Lead at the arsenic position in rhombohedral Pt6Ba2GeAs in R-3m, No. 166 (1 out of 4) was studied in DFT (r2SCAN), where its DOS within ~0.4 eV of EF equals 0.365 states/eV per atom. A neutral Ca vacancy (14-fold site) in Ca3Ni2Ga3 in P-1 (32-atom cell) was studied in vdW-DF2, where its DOS within ~0.4 eV of EF equals 0.590 states/eV per atom. Within AM05, Zr4AuSnC2 in P-6m2 is found to have a DOS within ~0.4 eV of EF of 0.530 states/eV per atom. Within r²SCAN+D3(BJ), Au4InSn2 in Pbam (remark: doubtful) is found to have a DOS within ~0.4 eV of EF of 0.291 states/eV per atom. Within DFT (r2SCAN), monoclinic Sn2PdAg7Au2 in Cm, No. 8 is found to have a DOS within ~0.4 eV of EF of 0.276 states/eV per atom. Within vdW-DF-cx, aluminum at the zinc position (next to 8 Ca) in monoclinic Zn5AuCa6 in C2/m, No. 12 (1 out of 15) is found to have a DOS within ~0.4 eV of EF of 0.596 states/eV per atom. Within DFT (LDA), rhombohedral discandium carbide (Sc2C) in R-3m, No. 166 is found to have a DOS within ~0.4 eV of EF of 0.792 states/eV per atom. Within DFT (r2SCAN), the neutral boron interstitial in hexagonal NbTa2N3 in P6_3/mmc, No. 194 (48-atom supercell) is found to have a DOS within ~0.4 eV of EF of 0.292 states/eV per atom. Within BEEF-vdW, tetragonal ZnAu3Y4 in P4/mmm, No. 123 is found to have a DOS within ~0.4 eV of EF of 0.757 states/eV per atom. orthorhombic SRO (SrRuO3) in Imma, No. 74 was studied in DFT (r2SCAN), where its DOS within ~0.4 eV of EF equals 0.292 states/eV per atom, its spin polarisation in the vicinity of the Fermi level equals -85.18 % and its maximum local spin moment equals 1.427 μB. As measured, SrRuO3 (Pnma) has an ordered moment of 1.4 μB (for Ru, at a low temperature, by neutron diffraction, on a powder). A neutral titanium antisite on the iridium site in hexagonal Ir2Ti3Ge3 in P-62m, No. 189 (24-atom supercell) was studied in DFT-PBEsol (remark: doubtful: the average over energy may be far from the value at the Fermi level itself, and can even change the other way), where its DOS within ~0.4 eV of EF equals 0.695 states/eV per atom. MgZr4Cu in P4/mmm was studied in v2-sregTM, where its DOS within ~0.4 eV of EF equals 0.848 states/eV per atom. Within DFT-PBEsol, La2Rh3PtP4 in C222 is found to have a DOS within ~0.4 eV of EF of 0.513 states/eV per atom. Zirconium at the hafnium position (14-fold site) in hexagonal Ga2NiHf6 in P-62m, No. 189 (5.56% Zr-doped) was studied in DFT (r2SCAN), where its DOS within ~0.4 eV of EF equals 0.908 states/eV per atom. Within rMGGAC, hexagonal InTa4C2P in P-6m2, No. 187 is found to have a DOS within ~0.4 eV of EF of 0.356 states/eV per atom. S substituting for C (next to 6 Ti) in HfTi4C2N3 in R3m (1 in 8) was studied in HISS, where its DOS within ~0.4 eV of EF equals 0.244 states/eV per atom. Within DFT-PBEsol, trigonal Ti6N2O in P-31m, No. 162 is found to have a DOS within ~0.4 eV of EF of 0.753 states/eV per atom. Within OFR2, tetragonal Ta2Ge in I4/mcm, No. 140 is found to have a DOS within ~0.4 eV of EF of 0.595 states/eV per atom. Hf substituting for Ti (site 1 of 5) in TiAl in P3m1 (1 in 20) was studied in HSE12s, where its DOS within ~0.4 eV of EF equals 0.639 states/eV per atom. Sulfur at the oxygen position in tetragonal BiLa2O2 in I4/mmm, No. 139 (1 out of 10) was studied in r²SCAN+D3(BJ), where its DOS within ~0.4 eV of EF equals 0.176 states/eV per atom. Within DFT-PBEsol, orthorhombic Zn4PdPt3Ca2 in C222, No. 21 (remark: doubtful: it relaxed to a cell whose proportions differ from the given one's by over 8%) is found to have a DOS within ~0.4 eV of EF of 0.303 states/eV per atom. Ca2Pt2SiGe in P21 was studied in hybrid DFT (HSE06), where its DOS within ~0.4 eV of EF equals 0.208 states/eV per atom, its shear modulus (VRH average) equals 15.74 GPa, its Hill-averaged Young's modulus equals 44.46 GPa, its max. Γ phonon freq. (computed cell) equals 421.7 1/cm, its mixing enthalpy with respect to P213 CaPtSi and P213 CaPtGe equals -3.732 meV per atom and its ν_VRH equals 0.412. A neutral germanium antisite on the silicon site (site 3 of 4) in orthorhombic Si2CGe in Pmc2_1, No. 26 (32-atom supercell) was studied in HSE12s, where its DOS within ~0.4 eV of EF equals 0.044 states/eV per atom. orthorhombic Sn2Pt3 in Cmcm, No. 63 was studied in DFT-PBEsol, where its DOS within ~0.4 eV of EF equals 0.387 states/eV per atom.